crystal	space group	case	experiment	functional	remark	result
Hf6PtSe2	#189	-	-	PET-MAD-S 1.6 (machine-learned potential)	-	G_VRH 62.46 GPa; Hill Young's modulus E_H 162.8 GPa; stiffness matrix element C11 207.2 GPa; stiffness matrix element C12 91.23 GPa; stiffness matrix element C13 107.5 GPa; stiffness matrix element C33 213.4 GPa
BeTl2SiTe4	I-42m	-	-	DFT-PBEsol	-	stiffness matrix element C33 75.64 GPa; stiffness matrix element C44 18.22 GPa; isotropic Poisson ratio (VRH) 0.271; polycrystalline P-wave velocity 2.716 km/s; aggregate shear-wave velocity V_S 1.524 km/s; Debye temperature Θ_D from the average sound velocity 166.0 K
Sc2HfZr4Ti	#123	-	-	DFT-r2SCAN	-	lattice constant a 4.506 Å; lattice constant c 8.878 Å
Hg7Se3Te4	#8	Ag substitutional on Hg (site 6 of 7), 1 out of 21	-	DFT-HSE06	-	calculated occupied-unoccupied gap 0.000 eV
CaNi2F6	#12	-	-	DFT-r2SCAN	-	maximum site-projected spin moment 1.756 μ_B; median energy of optical excitations 13.36 eV
In2Al6SnSb7	#44	distant pair	-	DFT-HSE06	doubtful: it includes the strain energy of another functional's geometry	pairwise interaction energy ΔE_int (positive = repulsive) -0.242 eV
CaTlTeI	R3m	neutral Ca vacancy, 28-atom cell	-	r2SCAN+rVV10	-	average outward displacement of the defect's nearest neighbors 0.027 Å; maximum atomic displacement in the host lattice 0.159 Å
Ti2ZrMoC4	R3m	(11-20) surface, 7.8 Å film	-	BEEF-vdW	-	calculated band gap 0.00 eV
ZrPd2Au	I4/mmm	Ag substituting for Pd, 1 in 16	-	r2SCAN-L	-	DOS near E_F (about ±0.4 eV) 0.375 states/eV per atom
Pd8SbP2	#12	(100)-oriented surface, 7.1-Å-thick slab	-	DFT-PBEsol	doubtful: this method may have relaxed the cell to another structure than the given one	surface energy σ 1.30 J m⁻²
MnCo5Ga2	#139	-	-	PET-OMat-S (machine-learned potential)	-	enthalpy of formation -0.12 eV atom⁻¹
V2Te3	#12	-	-	r2SCAN+D3(BJ)	-	enthalpy of formation -0.36 eV atom⁻¹
TiPt2Cu	#123	(110)-oriented surface, 9.1-Å-thick slab	-	DFT-r2SCAN	-	surface energy σ 1.51 J m⁻²
Ba2ZnBi2	#72	-	volume = 36.96 Å³/atom (200 K, diffraction)	PET-MAD-S 1.6 (machine-learned potential)	-	volume 38.1 Å³ per atom
Hf5Fe4Zn	#123	-	-	DFT-PBEsol	-	bulk modulus B 170 GPa
La2PtAuGe4	P-1	-	-	DFT-r2SCAN	-	mean interatomic distance between gold and its 5 nearest neighbouring atoms 2.601 Å
Cd6S5Se	P31m	neutral S vacancy (site 2 of 2), 36-atom cell	-	DD-RSH-CAM	-	calculated widest DOS gap near the Fermi level E_F 2.887 eV; calculated occupied-unoccupied gap 2.887 eV
TeSe	#19	(010)-oriented surface, 13.1-Å-thick slab	bulk Se0.5Te0.5 (alloy, P3121): optical gap = 0.75 eV (approximate, nominal composition, optical absorption)	DFT-r2SCAN	-	calculated band gap 0.00 eV
HgIn2PbI2Cl2	#8	-	-	DFT-r2SCAN	-	mass density 5.690 g/cc; average distance from each atom to its closest neighbor 3.088 Å; lattice constant a 13.69 Å; cell parameter along the b axis 4.529 Å; lattice constant c 9.956 Å; interaxial angle β in the conventional cell 114.5 °
Sr3FeN3	#176	neutral Fe-site vacancy, supercell size: 28 atoms, reference: pure elements	-	SOGGA	doubtful: it includes the strain energy of another functional's geometry	E_f 4.58 eV
CrRh	#123	(110)-oriented surface, 11.1-Å-thick slab	-	PBEsol+DMFT	doubtful: the result may owe much to the strain of another method's geometry	largest paramagnetic-state d-shell local moment at long times 4.181 μ_B; largest instantaneous d-shell moment m_inst 4.299 μ_B
chalcopyrite zinc germanium arsenide	-	Se substitutional on Ge, 1 out of 8	-	DFT-r2SCAN	-	lattice constant a 5.694 Å; lattice constant c 11.29 Å; average bond length at the dopant site (4 nearest neighbors) 2.637 Å; change in average atomic volume 1.519 %
Hf2VSnS8	#10	-	-	r2SCAN+D3(BJ)	-	maximum site-projected spin moment 1.091 μ_B
L12 Fe3Ga	-	Ag substitutional on Fe, 1 out of 24	-	HSE12	doubtful: the cells may differ in a second way, such as a distortion that only some of them made, so their differences needn't come from the stated change	DOS near E_F (about ±0.4 eV) 0.302 states/eV per atom; electron spin polarization in an energy window around E_F -19.68 %; net magnetic moment of the simulation cell (spin only) 67.91 μ_B; maximum site-projected spin moment 3.269 μ_B
D022 TaPd3	#139	Nb substitutional on Ta, 1 out of 9	-	DFT-r2SCAN	-	energy of substitution 0.16 eV
La6RhSn2	#189	(10-10)-oriented surface, 22.0-Å-thick slab	-	SOGGA	-	work function 2.45 eV
Zr3Ni4Si2	#189	-	-	DFT-PBEsol	-	volume 14.5 Å³ per atom
AsP	#166	free-standing 2D crystal, 3 ML	bulk P0.5As0.5 (alloy, Cmce): band gap = 0.26 eV (absorption edge from polarised infrared reflection)	HSE06+D3(BJ)	-	calculated band gap 0.00 eV
InAl3AsSb3	#38	Ge substitutional on Al (next to 1 As and 3 Sb), 1 out of 12	-	r2SCAN+D3(BJ)-ATM+SOC	doubtful: it includes the strain energy of another functional's geometry	energy of substitution 1.49 eV
InAl3GaP3As2	#8	-	-	DFT-r2SCAN	doubtful	electron effective mass m* 0.34 m_0
Ag2Al2SSe3	#5	P substitutional on S, 1 out of 4	-	DFT-r2SCAN	-	lattice constant a 12.31 Å; cell parameter along the b axis 6.023 Å; lattice constant c 5.818 Å; average bond length at the dopant site (4 nearest neighbors) 2.367 Å; change in average atomic volume -0.126 %
Co5Ni	#189	-	-	DFT-PBEsol	-	DOS near E_F (about ±0.2 eV) 0.838 states/eV per atom; electron spin polarization in an energy window around E_F -62.33 %; G_VRH 120.0 GPa; Hill Young's modulus E_H 309.4 GPa; stiffness matrix element C11 409.1 GPa; stiffness matrix element C12 184.7 GPa